Crystal	Symmetry	Functional	Volume [Å3/atom]	experiment
CsCl-type RuSc	-	AM05	16	volume 16.43 Å³/atom (diffraction)
Ti2AlC MAX phase	P63/mmc	PBEsol	14	-